DFT results

r²SCAN gives LaO6Sc3 (Imm2) ((010)-plane biaxial strain: -0.5%) a unit cell dimension a of 5.684 Å, a unit-cell edge length b of 8.050 Å, a lattice parameter c of 5.472 Å, a crystallographic density Dx of 4.905 g/cc, a mean nearest-neighbour distance of 2.088 Å and a shortest O–neighbor distance in the first coordination shell of 2.067 Å.

HSE06 predicts that BiK4Na2Sb (P-6m2) (-2.4% uniaxial strain parallel to [1-100]) has a unit cell dimension a of 5.582 Å, a lattice parameter c of 11.19 Å, a crystallographic density Dx of 2.889 g/cc, a mean nearest-neighbour distance of 3.425 Å, a shortest Na–neighbor distance in the first coordination shell of 3.190 Å and a first-shell Na bond distance (max.) of 3.276 Å.

HSE06+D3 predicts that Pt2S4Se2Sn (P3m1) ((0001)-plane biaxial strain: +1.5%) has a unit cell dimension a of 3.673 Å, a lattice parameter c of 16.28 Å, a crystallographic density Dx of 6.942 g/cc, a mean nearest-neighbour distance of 2.480 Å, a shortest Sn–neighbor distance in the first coordination shell of 2.566 Å and a first-shell Sn bond distance (max.) of 2.660 Å.

r2SCAN+D3(BJ) predicts that CSe2 (Pnma) (remark: doubtful) has a unit cell dimension a of 8.697 Å.

PBEsol predicts that CrPt5 (P4/mmm) ((001)-plane biaxial strain: -1%) has a unit cell dimension a of 2.680 Å, a lattice parameter c of 11.90 Å, a crystallographic density Dx of 19.97 g/cc, a mean nearest-neighbour distance of 2.640 Å, a shortest Pt–neighbor distance in the first coordination shell of 2.600 Å and a first-shell Pt bond distance (max.) of 2.837 Å.

As measured, BaEr2CoO5 (Immm) has a = 3.734, b = 5.77, c = 11.421 Å (single crystal, single-crystal X-ray diffraction, on the paper's own axes). PBEsol gives BaEr2CoO5 (Immm) a unit cell dimension a of 3.624 Å, a unit-cell edge length b of 5.716 Å, a lattice parameter c of 11.35 Å, a crystallographic density Dx of 8.627 g/cc and a mean nearest-neighbour distance of 2.178 Å.

PBEsol predicts that Co6Si5Ti (Cmmm) has a unit cell dimension a of 3.991 Å, a unit-cell edge length b of 12.06 Å, a lattice parameter c of 5.344 Å, a crystallographic density Dx of 6.996 g/cc, a mean nearest-neighbour distance of 2.362 Å and a shortest Ti–neighbor distance in the first coordination shell of 2.439 Å.

PBEsol gives Fe3Co3PdNi5 (Pmm2) a unit cell dimension a of 3.532 Å, a unit-cell edge length b of 3.567 Å, a lattice parameter c of 10.54 Å, a crystallographic density Dx of 9.304 g/cc, a mean nearest-neighbour distance of 2.465 Å and a shortest Co–neighbor distance in the first coordination shell of 2.447 Å.

r²SCAN predicts that Y2Ni8SiGe (Immm) (-1% biaxial strain in the (001) plane) has a unit cell dimension a of 4.968 Å, a unit-cell edge length b of 7.810 Å, a lattice parameter c of 8.265 Å, a crystallographic density Dx of 7.746 g/cc, a mean nearest-neighbour distance of 2.436 Å and a shortest Ni–neighbor distance in the first coordination shell of 2.355 Å.

r2SCAN+rVV10 gives Mo3O12W (Cm) a unit cell dimension a of 7.732 Å, a unit-cell edge length b of 7.406 Å, a lattice parameter c of 7.205 Å, a crystallographic density Dx of 5.610 g/cc, a mean nearest-neighbour distance of 1.767 Å and a lattice angle β of the conventional cell of 107.8 deg.

rev-vdW-DF2 gives Se4Te2V2W (P3m1) (NM calculation) a unit cell dimension a of 3.385 Å, a lattice parameter c of 20.16 Å, a crystallographic density Dx of 7.112 g/cc and a mean nearest-neighbour distance of 2.576 Å.

PBEsol gives CoRu9 (P-6m2) a unit cell dimension a of 2.680 Å, a lattice parameter c of 20.98 Å, a crystallographic density Dx of 12.32 g/cc and a mean nearest-neighbour distance of 2.597 Å.

r²SCAN gives Pt5Zn3 (Cmmm) (+2% uniaxial strain parallel to [001]) a unit cell dimension a of 7.325 Å, a unit-cell edge length b of 7.893 Å, a lattice parameter c of 4.052 Å, a crystallographic density Dx of 16.61 g/cc, a mean nearest-neighbour distance of 2.665 Å and a shortest Pt–neighbor distance in the first coordination shell of 2.617 Å.

r2SCAN+D3(BJ) gives C12H8AgN5O3 (C2) a unit cell dimension a of 27.13 Å, a unit-cell edge length b of 6.402 Å, a lattice parameter c of 3.566 Å, a crystallographic density Dx of 2.032 g/cc, a mean nearest-neighbour distance of 1.193 Å and a lattice angle β of the conventional cell of 93.69 deg.

r²SCAN gives SiW (P2_13) (+1.5% uniaxial strain parallel to [111]) a unit cell dimension a of 4.875 Å, a crystallographic density Dx of 12.15 g/cc, a mean nearest-neighbour distance of 2.438 Å, a shortest Si–neighbor distance in the first coordination shell of 2.430 Å, a first-shell Si bond distance (max.) of 3.044 Å and a ⟨ε⊥⟩ of -0.376 %.

r²SCAN gives Cd3HgS4 (R3m) a unit cell dimension a of 4.172 Å, a lattice parameter c of 40.81 Å, a crystallographic density Dx of 5.395 g/cc, a mean nearest-neighbour distance of 2.551 Å, a shortest Hg–neighbor distance in the first coordination shell of 2.565 Å and a first-shell Hg bond distance (max.) of 2.567 Å.